Calculated properties

According to r2SCAN, rock-salt tin telluride (Fm-3m, #225) has a melting point of 957.4 K. When SnTe (Fm-3m) is measured, the melting point is 1079 K (CRC Handbook value).